Simulation summary

Task: estimate the B3LYP result for Sc$_3$CrO$_6$ in R-3 (remark: the highest of several in any direction).
Answer: LO phonon at Γ 733 cm⁻¹

Task: estimate the BLYP result for 211 MAX phase Nb$_2$AlC.
Answer: elastic constant C33 261 GPa, elastic constant C44 122 GPa and elastic constant C66 99.7 GPa

Q: What does DFT-PBE give for Bi$_2$Mo$_2$O$_9$ in P2$_1$/c?
A: The highest phonon at Γ with LO-TO splitting is 901 cm⁻¹.

Q: What does vdW-DF-cx give for TlAgSe$_2$ in P-31m?
A: The net magnetic moment is 0.00 μB per atom.

Q: What does DFT-PBEsol give for EuSe$_2$ in I4/mcm (remark: in its own antiferromagnetic order)?
A: The net magnetic moment is 0.00 μB per atom.
In the lab, it shows a saturation moment per atom of 2.333 μB (tetragonal, single crystal, in a saturating field, 2 K, isothermal magnetisation).

Q: What does HSE06+D3 give for BaGd2CuO5 in Pnma?
A: The electronic permittivity is 4.35.

Q: What does rev-vdW-DF2 give for chalcopyrite CdSiP$_2$ (remark: without LO-TO splitting)?
A: The highest zone-center phonon frequency is 465 cm⁻¹.

Q: What does BEEF-vdW give for Zr2InC MAX phase in P63/mmc?
A: The elastic constant C33 is 215 GPa, the elastic constant C44 is 74.0 GPa and the elastic constant C66 is 93.5 GPa.

Q: What does r²SCAN+D3 give for monoclinic Ba2 Cu1 O6 Te1 in C2/m, no. 12 (remark: without LO-TO splitting)?
A: The highest zone-center phonon frequency is 706 cm⁻¹.

Q: What does r²SCAN+D4 give for tetragonal CsAuCl$_3$ perovskite in I4/mmm?
A: The formation energy is -1.30 eV per atom.

Task: estimate the r²SCAN+D3 result for rock salt EuSe in Fm-3m.
Answer: volume 28.1 Å³ per atom
Experiment gives it a volume of 29.66 Å³/atom (diffraction).

Task: estimate the PBEsol with its own U and V result for T′-Nd$_2$CuO$_4$ in I4/mmm (structure from r2SCAN with a Hubbard U correction) (remark: 4f moments left out).
Answer: spin moment of Cu 0.65 μB
In the lab, it shows an ordered moment of 0.46 μB (for Cu, 80 K, neutron powder diffraction).